Simulation summary

Au1 Na2 (I4/mcm, No. 140) was studied in r2SCAN meta-GGA, where its volume per atom equals 24.9 Å³/atom. Experimentally, Au1 Na2 (I4/mcm) has a volume of 25.31 Å³/atom (diffraction).

In2O3: In2O3 with 4 O added, in charge state −2, structure 321308 was studied in our DFT code (PBEsol), where its net change in energy since the start equals 0.30 eV.

Within r2SCAN meta-GGA, tetragonal SiS$_2$ (I-42d, No. 122) is found to have a net spin moment of 0.00 μB per atom.

The (110) surface of Ba2Pt (Pnnm) was studied in DFT (PBE), where its specific surface energy equals 0.40 J/m2.

Within r2SCAN meta-GGA, CsGdO2 (R3m) is found to have a formation energy of -2.78 eV per atom.

S4 Sn1 Zn2 (I-42m, No. 121) was studied in r²SCAN+rVV10, where its net spin moment equals 0.00 μB per atom.

Within r2SCAN meta-GGA, Ac2 H1 Ru2 Sn4 (Pm, No. 6) (nonmagnetic calculation) is found to have a formation energy of -0.42 eV per atom.

Cl9 Cs3 Tl2 (P-3m1, No. 164) was studied in r²SCAN+rVV10, where its net spin moment equals 0.00 μB per atom.

Within DFT (PBE), LaIr3Zn2 (P6/mmm) is found to have a ρ of 13.18 g/cm³, a decomposition energy (negative if stable) of 14 meV per atom, an atomisation energy per atom of 5.18 eV per atom and an electronic density of states at the Fermi level N(E$_F$) of 0.77 per eV per atom.

B3 O6 Zn2 (I-43m, No. 217) was studied in r2SCAN meta-GGA, where its ρ equals 4.39 g/cm³, its decomposition energy (negative if stable) equals 28 meV per atom and its atomisation energy per atom equals 5.72 eV per atom.

Within VASP (PBEsol), Al-doped 4H-SiC (10^17.6 cm⁻³) grown at 1200 °C with an anion share of 1 (remark: an upper limit) is found to have a log₁₀ of the charge carried by compensating defects in e per cm³ of 12.

Within r2SCAN meta-GGA, the (001) surface of Pa9 Th1 (P4/nmm, No. 129) is found to have a specific surface energy of 1.07 J/m2.

Within r2SCAN meta-GGA, Hf2 In1 O8 Sb1 (C2/c, No. 15) is found to have a formation energy of -2.74 eV per atom.

Within HSE06 hybrid DFT, NaLiIBr (P3m1) is found to have a net spin moment of 0.00 μB per atom.

Ag2SeO4 (Fddd) was studied in r²SCAN+D4, where its net spin moment equals 0.00 μB per atom.

Within r2SCAN meta-GGA, Cs1 Pd1 Si1 (C2/m, No. 12) is found to have a maximum atomic magnetic moment μ$_{max}$ of 0.06 μ_B, a magnetization of 0.02 T, an abs(P(E$_F$)) of 58 % and a lowest energy among non-FM spin configurations, referenced to FM of 14 meV per magnetic atom.